Computed values

## Cs2Mo3Sb3 (space group P-6m2)
a learned potential, Reuss's bound at 300 K, on a structure that the potential relaxed and DFT didn't results
Reuss bulk modulus at 300 K from a machine-learning interatomic potential: 29 GPa

## half-Heusler TaRuSb
PET-OMAD, Reuss's bound at 300 K (on a structure that the potential relaxed and DFT didn't) results
Reuss bulk modulus at 300 K from a machine-learning interatomic potential: 176 GPa

## epsilon-FeO(OH)
a learned potential, Reuss's bound at 300 K, on a structure that the potential relaxed and DFT didn't results
Reuss bulk modulus at 300 K from a machine-learning interatomic potential: 147.8 GPa
observed: bulk modulus 142.8 GPa (powder, energy-dispersive XRD in a multi-anvil press)

## Pd₅H₄ (space group I4/m, No. 87)
PET-OMAD, Reuss's bound at 300 K, on a structure that the potential relaxed and DFT didn't results
Reuss bulk modulus at 300 K from a machine-learning interatomic potential: 172.7 GPa

## LiNi₄In (space group F-43m, No. 216)
a learned potential, Reuss's bound at 300 K, on a structure that the potential relaxed and DFT didn't results
Reuss bulk modulus at 300 K from a machine-learning interatomic potential: 122.2 GPa

## NaAuSn (space group Pnma, No. 62)
a learned potential, Reuss's bound at 300 K, on a structure that the potential relaxed and DFT didn't results
Reuss bulk modulus at 300 K from a machine-learning interatomic potential: 47.7 GPa

## Zr₃Ni₃Sb₄ (space group I-43d, No. 220)
a learned potential, Reuss's bound at 300 K, on a structure that the potential relaxed and DFT didn't results
Reuss bulk modulus at 300 K from a machine-learning interatomic potential: 128.6 GPa

## Na₃LuH₂Si₂O₈ (space group P-1, No. 2)
a learned potential, Reuss's bound at 300 K, on a structure that the potential relaxed and DFT didn't results
Reuss bulk modulus at 300 K from a machine-learning interatomic potential: 72.6 GPa

## MgHfSi (space group P4/nmm)
a learned potential, Reuss's bound at 300 K, on a structure that the potential relaxed and DFT didn't results
Reuss bulk modulus at 300 K from a machine-learning interatomic potential: 103.5 GPa

## Y₂Os₃Al₇Si₂ (space group Cmcm, No. 63)
a learned potential, Reuss's bound at 300 K, on a structure that the potential relaxed and DFT didn't results
Reuss bulk modulus at 300 K from a machine-learning interatomic potential: 136.2 GPa

## LiCu₂Zn₃ (space group P-3m1, No. 164)
PET-OMAD, Reuss's bound at 300 K, on a structure that the potential relaxed and DFT didn't results
Reuss bulk modulus at 300 K from a machine-learning interatomic potential: 86.5 GPa

## NiAlSi₂ (space group P3m1, No. 156)
a learned potential, Reuss's bound at 300 K, on a structure that the potential relaxed and DFT didn't results
Reuss bulk modulus at 300 K from a machine-learning interatomic potential: 121.9 GPa

## DyMg₅CuAg₃ (space group R3m, No. 160)
a learned potential, Reuss's bound at 300 K, on a structure that the potential relaxed and DFT didn't results
Reuss bulk modulus at 300 K from a machine-learning interatomic potential: 54.7 GPa

## La₃HfSb₅ (space group P6₃/mcm, No. 193)
a learned potential, Reuss's bound at 300 K, on a structure that the potential relaxed and DFT didn't results
Reuss bulk modulus at 300 K from a machine-learning interatomic potential: 68.5 GPa

## Mg₂Ir₃Ge (space group P6₃/mmc, No. 194)
a learned potential, Reuss's bound at 300 K, on a structure that the potential relaxed and DFT didn't results
Reuss bulk modulus at 300 K from a machine-learning interatomic potential: 172 GPa

## epsilon-Hf₃N₂
PET-OMAD, Reuss's bound at 300 K (on a structure that the potential relaxed and DFT didn't) results
Reuss bulk modulus at 300 K from a machine-learning interatomic potential: 194 GPa